Compound & Symmetry & Case & Functional & Remark & Result & measured \\
\hline
Mn3Pt & Pm-3n & - & DFT-LDA & not the ground state & density of states within about 0.2 eV of the Fermi level 1.585 states/eV per atom; spin polarisation near the Fermi level 11.11 %; largest spin moment on one atom 0.197 μB & Mn3Pt (cubic, Pm-3m): ordered moment 3 μB (for Mn, 77 K) \\
indium scandium oxide (In3ScO6) & #148 & with the lattice vectors of Y3ScO6 & MACE-MPA-0 (machine-learned potential) & - & elastic constant C44 58.41 GPa; Poisson's ratio (Hill average) 0.285; longitudinal speed of sound in a polycrystal 5.278 km/s; transverse speed of sound in a polycrystal 2.894 km/s; elastic Debye temperature 394.0 K & - \\
calcium iron ruthenium oxide (Ca3FeRuO8) & #160 & with the lattice vectors of Ba3FeRuO8 & DFT (PBEsol) & - & density of states within about 0.4 eV of the Fermi level 0.403 states/eV per atom; spin polarisation near the Fermi level 16.32 %; largest spin moment on one atom 2.934 μB & - \\
Ti4NiGaN2 & P-6m2 & -0.5% uniaxial strain along [1-100] & DFT (r2SCAN) & - & mean transverse strain 0.149 % & - \\
CrPt7 intermetallic & #139 & uniaxial strain ε = -3% along [001] & SevenNet-l3i5 (machine-learned potential) & - & volume 15 Å³/atom & - \\
monoclinic zirconium(IV) oxide & #14 & - & MVS & - & calculated smallest direct gap 4.387 eV & smallest direct gap 5.3 eV (monoclinic, electron energy loss spectroscopy) \\
Ge2TeS3 & #5 & uniaxial strain ε = +1% along [010] & DFT (PBEsol) & doubtful & hole mass (harmonic mean over directions) 1.118 m_e & - \\
NbPt2SSe5 & P3m1 & at 3 GPa & HSE06+D3(BJ) & - & calculated band gap 0.0 eV & - \\